Simulation summary

Calculations on Nb with vdW-DF2 yield a density of states within about 0.4 eV of the Fermi level of 1.491 states/eV per atom. Calculations on rhombohedral In5Sn (#155) with PBE+rVV10L yield a density of states within about 0.2 eV of the Fermi level of 0.478 states/eV per atom. Calculations on wurtzite CdTe (P63mc) with r2SCAN yield an electron effective mass of 0.10 electron masses. Measurements on CdTe (F-43m) find an electron mass of 0.11 m_e (298 K). Calculations on cubic CaAg3 (#221) with r2SCAN (remark: doubtful: it includes the strain energy of another functional's geometry) yield an energy of mixing from Ca and Ag in the Fm-3m structure of -113.1 meV/atom. With PBE, we obtain for delafossite AgInO2 (R-3m) a volume of 15.4 Å³ per atom. When AgInO2 (R-3m) is measured, the volume is 14.63 Å³/atom (diffraction). With vdW-DF-cx, we obtain for Zn4Te3Se (P-43m) a formation energy of -0.37 eV per atom. Calculations on cubic ScPt2 (#227) with LDA (remark: without LO-TO splitting) yield a highest zone-center phonon of 280 cm⁻¹. Calculations on rocksalt CaTe (#225) (under 6 GPa pressure) with PBEsol yield a volume of 27.8 Å³ per atom. Experimentally, CaTe (Fm-3m) at ambient pressure has a volume of 31.93 Å³/atom (diffraction). With r2SCAN, we obtain for monoclinic ordered Ta0.5Nb0.5Mo (#10) a Poisson's ratio (Hill average) of 0.352, a longitudinal speed of sound in a polycrystal of 5.338 km/s, a transverse speed of sound in a polycrystal of 2.550 km/s and an elastic Debye temperature of 334.2 K. Calculations on AlAs with PBE+D3 yield a hole mass (harmonic mean over directions) of 0.234 m_e. Calculations on bcc Li (-4.5% biaxial strain in (001), no Poisson relaxation) with WC yield a density of states within about 0.2 eV of the Fermi level of 0.466 states/eV per atom, a mean Fermi velocity of 8.372 10⁵ m/s, a Drude plasma energy (mean over directions) of 6.971 eV, a Drude plasma energy (in the basal plane) of 6.987 eV, a Drude plasma energy (along c) of 6.940 eV and a resistivity times mean free path, ρλ (mean over directions) of 8.817 10⁻¹⁶ Ω m². Measurements on unstrained Li (Im-3m) find a plasma energy of 6.4 eV (Drude fit to optical data) and a plasma energy of 6.4 eV (by fitting optical data). With PBEsol, we obtain for tetragonal ordered Rb0.5K0.5Br (#123) a bulk modulus of 15 GPa. With PBEsol, we obtain for trigonal TaRe2 (#164) an elastic Debye temperature of 357.9 K. Calculations on VFeSb (F-43m) (on the lattice of NbFeSb) with LDA yield a largest spin moment on one atom of 0.000 μB. With PBEsol, we obtain for zincblende BP (under uniaxial strain of -1.2% in the [111] direction) a lattice constant a of 4.506 Å, a density of 3.034 g/cm³, a mean distance to the nearest neighbour of 1.941 Å, a shortest distance from B to its first shell of neighbours of 1.941 Å, a longest distance from B to its first shell of neighbours of 1.955 Å and a mean transverse strain of 0.120 %. Experimentally, unstrained BP (cubic, F-43m) has a density of 2.9 g/cm³ (298 K). Experimentally, unstrained BP (zinc blende, F-43m) has a = 4.538 Å (single crystal, 100 K, single-crystal XRD). Calculations on CaBe2P2 (P-3m1) (on the lattice of CaBe2As2) with PBEsol yield a hole mass (harmonic mean over directions) of 0.278 m_e. Calculations on zinc-blende CdS (F-43m) (at 1 GPa) with PET-MAD-S 1.6 (machine-learned potential) yield a mean lattice thermal conductivity at 300 K of 13.07 W/(m K) and a mean lattice thermal conductivity at 300 K with a single isotope of each element of 13.73 W/(m K). Experiment gives CdS (P63mc) at ambient pressure a thermal conductivity of 20 W/(m K) (300 K, approximate). With PBE, we obtain for CsCl-type RuAl (under 12 GPa pressure) a calculated band gap of 0.00 eV. Measurements on RuAl (Pm-3m) at ambient pressure find a band gap of 0 eV (metallic, no gap). Calculations on tetragonal NbCo2Al (#123) with PBE yield a formation energy of -0.35 eV per atom. Calculations on fluorite-type CoSi2 (#225) (under 10 GPa pressure) with PBE yield a density of states within about 0.2 eV of the Fermi level of 0.329 states/eV per atom and a mean Fermi velocity of 7.648 10⁵ m/s. Calculations on MgZnO2 (P4/mmm) (+1.2% biaxial strain in the (001) plane) with PBEsol yield a strain normal to the (001) plane of -1.014 %. Calculations on B1 NaBr (under 2 GPa pressure) with GW (G₀W₀@PBE) yield a calculated band gap of 6.83 eV. Experimentally, NaBr (rock-salt, Fm-3m) at ambient pressure has a band gap of 7.5 eV (approximate). With PBE, we obtain for MgAl2O4 spinel (#227) (remark: doubtful: it includes the strain energy of another functional's geometry) a formation energy of -2.93 eV per atom. In the lab, it shows a formation enthalpy of -2310.4 kJ/mol (298 K). Calculations on tetragonal ordered Sc0.5In0.5N (#123) (under 3 GPa pressure) with HSE06 yield a calculated smallest direct gap of 2.015 eV. Calculations on NbWSi4 (P4/mmm) with PET-OMAD-S (machine-learned potential) yield a shear modulus (Hill average) of 135.5 GPa, a Young's modulus (Hill average) of 326.9 GPa, an elastic constant C11 of 309.9 GPa, an elastic constant C12 of 126.1 GPa, an elastic constant C13 of 100.4 GPa and an elastic constant C33 of 401.0 GPa. With PBEsol, we obtain for MgCdSe2 (R-3m) a volume of 21.4 Å³ per atom. Calculations on tetragonal Ga2AlBN4 (#111) (+2.25% biaxial strain in (001), no Poisson relaxation) with r2SCAN+D4 yield a calculated band gap of 3.09 eV. Calculations on cooperite (PtS) with PBEsol yield a volume of 18.3 Å³ per atom. Experiment gives it a volume of 18.36 Å³/atom (diffraction). With PBE+D3(BJ), we obtain for beta-CuCl an electron effective mass of 0.20 electron masses. In experiments on CuCl (phase not stated), the electron mass is 0.43 m_e (weighted average over directions). With GLLB-SC, we obtain for rhombohedral MgCN2 (#166) (+2.4% biaxial strain parallel to (0001)) a calculated smallest direct gap of 7.141 eV. With PBEsol, we obtain for PtCu2 (Fd-3m) a volume of 12.4 Å³ per atom. With PBEsol, we obtain for Ti2GaC MAX phase a lattice constant a of 3.044 Å, a lattice constant c of 13.30 Å, a density of 5.522 g/cm³ and a mean distance to the nearest neighbour of 2.271 Å. Experiment gives Ti2GaC (P63/mmc) a = 3.07, c = 13.52 Å (MAX phase).